Computed values

LuOSi in R3̄m, +3.38% shear, axes [112̄0] and [11̄00]
functional: HSE06
mean distance to the nearest neighbour: 2.254 Å
shortest distance from O to its first shell of neighbours: 2.206 Å
longest distance from O to its first shell of neighbours: 2.260 Å

MoCu3S4 in Imm2
functional: PBEsol
density of states within about 0.4 eV of the Fermi level: 0.435 states/eV per atom
spin polarisation near the Fermi level: 4.42 %
largest spin moment on one atom: 0.289 μB
energy relative to the P-43m order: 54.20 meV/atom

Ta-Mn-Al compound TaMnAl₂ in P4/mmm, cell parameters taken from VMnAl₂
functional: HSEsol
density of states within about 0.2 eV of the Fermi level: 0.303 states/eV per atom
spin polarisation near the Fermi level: -37.46 %
largest spin moment on one atom: 3.423 μB

Al₂As₂Ga₃InSb₄ in P1, uniaxial [010] strain of +1%
functional: MACE-MPA-0 (machine-learned potential)
volume: 29 Å³ per atom

CaORu₂S₅ in Cm, uniaxial [100] strain of -1%
functional: r²SCAN
longest distance from Ca to its first shell of neighbours: 2.222 Å
mean transverse strain: 0.345 %

chalcopyrite ZnGeP2 in I-42d, -1.5% biaxial strain in the (110) plane, other dimensions held
functional: PET-OMat-S (machine-learned potential)
energy relative to the unstrained cell: 5.378 meV/atom
mean in-plane stress, positive in tension: -2.919 GPa

CdHg₂S₂Se in R3m, -2.25% equibiaxial strain in (0001)
functional: HSE12s
computed smallest direct gap: 0.717 eV

S₅Se₂Sn₇ in R3̄m
functional: HSE06
remark: doubtful: it includes the strain energy of another functional's geometry
formation energy: -0.3 eV per atom

Li-Zr-Pd-Al compound LiZrPdAl in P4̄3m
functional: r²SCAN
formation energy: -0.5 eV per atom

Ti-Ag compound Ti₂Ag₅ in R3̄m
functional: EAM (force field)
elastic constant C44: 25.31 GPa
Poisson's ratio (Hill average): 0.363
longitudinal speed of sound in a polycrystal: 4.005 km/s
transverse speed of sound in a polycrystal: 1.859 km/s
elastic Debye temperature: 240.5 K

Ag-Cu compound AgCu in P4/mmm, uniaxial [100] strain of -2%
functional: EAM (force field)
volume: 15 Å³ per atom

HgB2GeO6 in R-3, -1.5% biaxial strain in the (11-20) plane
functional: PBEsol
volume: 10 Å³ per atom

NiFe in P42/mmc, started as Pmmm
functional: MS-B86bl
remark: doubtful: it includes the strain energy of another functional's geometry
energy relative to the P42/mmc structure: 0.08 meV/atom

gold copper oxide Au₂Cu₂O₃ in I4₁/amd
functional: PBEsol
remark: doubtful
volume: 13 Å³ per atom

Hf2Ir3Ni3 in Pmmm
functional: MACE-MPA-0 (machine-learned potential)
volume: 14 Å³ per atom

beta-Sn in I4₁/amd, +4.5% shear, axes [110] and [001]
functional: revTPSS
computed band gap: 0.0 eV
observed: unstrained Sn (I41/amd): band gap 0 eV (a metal, no gap)

Sc-Hf-Sn compound ScHfSn in P4/nmm
functional: LDA
remark: doubtful: it includes the strain energy of another functional's geometry
formation energy: -0.5 eV per atom

AgAs₂In₃Te₂ in P4̄m2, +1.5% shear, axes [001] and [100]
functional: r²SCAN
energy relative to the unstrained cell: 0.478 meV/atom
shear stress: 0.341 GPa

Cs2Li4MoO6 in P-3m1
functional: LDA+U
computed band gap: 2.5 eV

rhodium germanide RhGe in P6₃mc
functional: r²SCAN
volume: 20 Å³ per atom
observed: RhGe (Pnma): volume 15.01 Å³/atom (diffraction)

Nb3Pd4Si4 in Immm, on the lattice of Zr3Pd4Si4
functional: r²SCAN
density of states within about 0.4 eV of the Fermi level: 0.546 states/eV per atom

B₂PSb in Pmc2₁
functional: PET-MAD-S 1.6 (machine-learned potential)
formation energy: 0.0 eV per atom

copper iron oxide CuFeO₂ in C2/m, +2.4% equibiaxial strain in (001)
functional: MS2
magnetic moment: 0.0 μB per atom
observed: unstrained CuFeO2 (delafossite, rhombohedral, R-3m): saturation moment per atom 1.25 μB (powder, in a saturating field, 8 K, pulsed-field magnetization)

mercury iodide HgI in I4/mmm, at a pressure of 2 GPa
functional: GW (G0W0@r2SCAN)
computed smallest direct gap: 2.780 eV